Computed values

formula & symmetry & experiment & method & remark & result \\
\hline
ZrCoP & Pnma, orthorhombic & - & the RPA on formation and cohesion (on r2SCAN's orbitals) & from hcp Zr and ferromagnetic hcp Co & formation energy by the RPA -1.18 eV per atom \\
LaCo₂Ga₅ & Immm, orthorhombic & - & the RPA on formation and cohesion (on r2SCAN's orbitals) & from ferromagnetic hcp Co & formation energy by the RPA -0.44 eV per atom \\
HgCd₅O₆ & C2/m, monoclinic & - & the RPA on formation and cohesion (on r2SCAN's orbitals) & - & formation energy by the RPA -1.09 eV per atom; cohesive energy by the RPA 2.78 eV per atom \\
MnAl2Si & P42/mnm & - & the RPA on formation and cohesion (on r2SCAN's orbitals) & from α-Mn & formation energy by the RPA -0.25 eV per atom \\
LaZn3In & I4mm & - & the RPA on formation and cohesion (on r2SCAN's orbitals) & - & formation energy by the RPA -0.37 eV per atom \\
B1 lanthanum antimonide & - & formation enthalpy -261.1 kJ/mol (300 K, direct-reaction isoperibol calorimetry) & the RPA on formation and cohesion (on r2SCAN's orbitals) & - & formation energy by the RPA -1.40 eV per atom \\
Li₂IrGa & F4̄3m, cubic & - & the RPA on formation and cohesion (on r2SCAN's orbitals) & - & formation energy by the RPA -0.40 eV per atom; cohesive energy by the RPA 3.60 eV per atom \\
scandium digermanide (ScGe₂) & Cmcm, orthorhombic & - & the RPA on formation and cohesion (on r2SCAN's orbitals) & - & formation energy by the RPA -0.53 eV per atom; cohesive energy by the RPA 4.42 eV per atom \\
L12 Pt₃Sn & Pm3̄m, cubic & formation enthalpy -200 kJ/mol (give or take 0.022, at 298 K, by direct calorimetry) & the RPA on formation and cohesion (on r2SCAN's orbitals) & from white Sn & formation energy by the RPA -0.47 eV per atom \\
La₃AlSe₆ & Cmc2₁, orthorhombic & - & the RPA on formation and cohesion (on r2SCAN's orbitals) & - & formation energy by the RPA -1.93 eV per atom \\
L12 TaCo3 & Pm-3m & - & the RPA on formation and cohesion (on r2SCAN's orbitals) & from ferromagnetic hcp Co & formation energy by the RPA -0.11 eV per atom \\
NiO & Fm-3m & formation enthalpy -244 kJ/mol (298 K) & the RPA on formation and cohesion (on r2SCAN's orbitals) & from ferromagnetic fcc Ni and O2 molecules & formation energy by the RPA -1.13 eV per atom \\
orthorhombic iron disilicide & - & formation enthalpy -81.17 kJ/mol & the RPA on formation and cohesion (on r2SCAN's orbitals) & - & formation energy by the RPA -0.31 eV per atom; cohesive energy by the RPA 4.69 eV per atom \\
rhombohedral bismuth telluride & R3̄m, rhombohedral & formation enthalpy -77.4 kJ/mol (298 K), cohesive energy 2.34 eV per atom (heats of formation) & the RPA on formation and cohesion (on r2SCAN's orbitals) & - & formation energy by the RPA -0.25 eV per atom; cohesive energy by the RPA 2.59 eV per atom \\
eta-manganese(II) nitride & - & formation enthalpy -191.63 kJ/mol, or -0.39722 eV/atom (298 K) & the RPA on formation and cohesion (on r2SCAN's orbitals) & from α-Mn & formation energy by the RPA -0.46 eV per atom \\